Simulation summary

NiTiS<sub>2</sub> (space group Imm2) by MACE-MPA-0 (machine-learned potential) → Hill-averaged shear modulus G<sub>H</sub> 36.63 GPa, modulus of elasticity (Hill average) 97.22 GPa, Poisson's ratio from the Hill-averaged bulk and shear moduli 0.327, longitudinal wave speed c<sub>L</sub> in a polycrystal 5.467 km s⁻¹, polycrystalline transverse sound velocity 2.771 km s⁻¹, θ<sub>D</sub> from elastic constants 376.2 K
Pd5Pt3 (space group I4/mmm) by PET-OMat-S (machine-learned potential) → Hill-averaged shear modulus G<sub>H</sub> 46.45 GPa, modulus of elasticity (Hill average) 129.1 GPa, frequency of the highest optical mode at Γ in the computed cell 221.0 1/cm, mixing energy relative to Pt and Pd in the Fm-3m structure -44.89 meV/atom, Poisson's ratio from the Hill-averaged bulk and shear moduli 0.389, longitudinal wave speed c<sub>L</sub> in a polycrystal 4.116 km s⁻¹
Zn<sub>5</sub>CdS<sub>3</sub>O<sub>3</sub> (space group P3m1) by SevenNet-0 (machine-learned potential) → Hill-averaged shear modulus G<sub>H</sub> 23.20 GPa, modulus of elasticity (Hill average) 63.08 GPa, single-crystal elastic constant C11 111.3 GPa, single-crystal elastic constant C12 62.12 GPa, single-crystal elastic constant C13 50.76 GPa, single-crystal elastic constant C33 121.8 GPa
CaMgTe4 (space group P21/c) by SevenNet-0 (machine-learned potential) → Hill-averaged shear modulus G<sub>H</sub> 6.03 GPa, modulus of elasticity (Hill average) 17.07 GPa, frequency of the highest optical mode at Γ in the computed cell 215.1 1/cm, mixing energy relative to MgTe<sub>2</sub> and CaTe<sub>2</sub> in the Pa-3 structure -0.717 meV/atom, Poisson's ratio from the Hill-averaged bulk and shear moduli 0.416, longitudinal wave speed c<sub>L</sub> in a polycrystal 2.949 km s⁻¹
ordered Sn<sub>0.5</sub>Si<sub>0.5</sub>C (space group P-4m2) by vdW-DF-cx → Hill-averaged shear modulus G<sub>H</sub> 118.1 GPa, modulus of elasticity (Hill average) 284.8 GPa, mixing energy relative to SiC and SnC in the F-43m structure 98.78 meV/atom, Poisson's ratio from the Hill-averaged bulk and shear moduli 0.206, longitudinal wave speed c<sub>L</sub> in a polycrystal 7.711 km s⁻¹, polycrystalline transverse sound velocity 4.694 km s⁻¹
ordered Si<sub>0.375</sub>Ge<sub>0.625</sub> (space group P-43m) by r2SCAN → Hill-averaged shear modulus G<sub>H</sub> 61.62 GPa, modulus of elasticity (Hill average) 147.5 GPa, mixing energy relative to Ge and Si in the Fd-3m structure 12.02 meV/atom, Poisson's ratio from the Hill-averaged bulk and shear moduli 0.197, Vickers hardness (empirical model) 9.305 GPa, longitudinal wave speed c<sub>L</sub> in a polycrystal 6.173 km s⁻¹
TiHf<sub>2</sub>C<sub>3</sub> (space group P-3m1) by PET-MAD-S 1.6 (machine-learned potential) → Hill-averaged shear modulus G<sub>H</sub> 177.5 GPa, modulus of elasticity (Hill average) 420.3 GPa, single-crystal elastic constant C11 458.6 GPa, single-crystal elastic constant C12 107.5 GPa, single-crystal elastic constant C13 107.5 GPa, single-crystal elastic constant C33 433.5 GPa
TaTe<sub>4</sub> (space group P4/mcc) by r2SCAN → Hill-averaged shear modulus G<sub>H</sub> 23.88 GPa, modulus of elasticity (Hill average) 59.38 GPa, single-crystal elastic constant C11 81.15 GPa, single-crystal elastic constant C12 20.77 GPa, single-crystal elastic constant C13 10.43 GPa, single-crystal elastic constant C33 101.5 GPa
Sc2InN3 (space group Immm) by PET-OMat-S (machine-learned potential) → Hill-averaged shear modulus G<sub>H</sub> 115.1 GPa, modulus of elasticity (Hill average) 284.4 GPa, Poisson's ratio from the Hill-averaged bulk and shear moduli 0.236, longitudinal wave speed c<sub>L</sub> in a polycrystal 7.656 km s⁻¹, polycrystalline transverse sound velocity 4.502 km s⁻¹, θ<sub>D</sub> from elastic constants 648.4 K
Si by PBE → Hill-averaged shear modulus G<sub>H</sub> 62.69 GPa, modulus of elasticity (Hill average) 152.3 GPa, single-crystal elastic constant C11 153.2 GPa, single-crystal elastic constant C12 56.79 GPa, single-crystal elastic constant C44 74.76 GPa, Poisson's ratio from the Hill-averaged bulk and shear moduli 0.214; vs experiment: shear modulus = 64.1 GPa, Young's modulus = 163 GPa (single crystal, listed for {111} crack plane), C11 = 165.6 GPa (300 K), C12 = 63.9 GPa (cubic, single crystal, 298 K), C44 = 80 GPa (single crystal, 300 K), Poisson's ratio = 0.28 (298 K)
Ni2Cu3 (space group C2/m) by EAM (force field) → Hill-averaged shear modulus G<sub>H</sub> 69.23 GPa, modulus of elasticity (Hill average) 176.3 GPa, Poisson's ratio from the Hill-averaged bulk and shear moduli 0.274, longitudinal wave speed c<sub>L</sub> in a polycrystal 4.986 km s⁻¹, polycrystalline transverse sound velocity 2.784 km s⁻¹, θ<sub>D</sub> from elastic constants 409.4 K
Si5Ge3 (space group P-43m) by MACE-MPA-0 (machine-learned potential) → Hill-averaged shear modulus G<sub>H</sub> 44.24 GPa, modulus of elasticity (Hill average) 111.5 GPa, mixing energy relative to Ge and Si in the Fd-3m structure 19.78 meV/atom, Poisson's ratio from the Hill-averaged bulk and shear moduli 0.260, Vickers hardness (empirical model) 6.681 GPa, longitudinal wave speed c<sub>L</sub> in a polycrystal 6.259 km s⁻¹
Ge<sub>11</sub>Si (space group P3m1) by GFN1-xTB (tight binding) → Hill-averaged shear modulus G<sub>H</sub> 33.83 GPa, modulus of elasticity (Hill average) 87.29 GPa, single-crystal elastic constant C11 118.4 GPa, single-crystal elastic constant C12 47.64 GPa, single-crystal elastic constant C13 42.17 GPa
ZnBa<sub>2</sub>TeO<sub>6</sub> (space group Fm-3m) by MACE-MPA-0 (machine-learned potential) → Hill-averaged shear modulus G<sub>H</sub> 41.53 GPa, modulus of elasticity (Hill average) 109.3 GPa, single-crystal elastic constant C11 122.4 GPa, single-crystal elastic constant C12 87.25 GPa, single-crystal elastic constant C44 72.98 GPa, Poisson's ratio from the Hill-averaged bulk and shear moduli 0.316
Ti<sub>5</sub>C<sub>2</sub>N<sub>3</sub> (space group I4/mmm) by GFN1-xTB (tight binding) → Hill-averaged shear modulus G<sub>H</sub> 124.4 GPa, modulus of elasticity (Hill average) 320.6 GPa, single-crystal elastic constant C11 413.8 GPa, single-crystal elastic constant C12 174.9 GPa, single-crystal elastic constant C13 168.4 GPa, single-crystal elastic constant C33 424.5 GPa; vs experiment: Ti5C2N3 (alloy, Fm-3m): Young's modulus = 459 GPa (298 K, sound velocity); TiC0.40N0.60 (alloy, Fm-3m): shear modulus = 199 GPa (296 K, surface Brillouin scattering)
Li2TaNbO6 (space group R3) by PBE → Hill-averaged shear modulus G<sub>H</sub> 71.72 GPa, modulus of elasticity (Hill average) 178.1 GPa, Poisson's ratio from the Hill-averaged bulk and shear moduli 0.242, longitudinal wave speed c<sub>L</sub> in a polycrystal 5.994 km s⁻¹, polycrystalline transverse sound velocity 3.498 km s⁻¹, θ<sub>D</sub> from elastic constants 521.4 K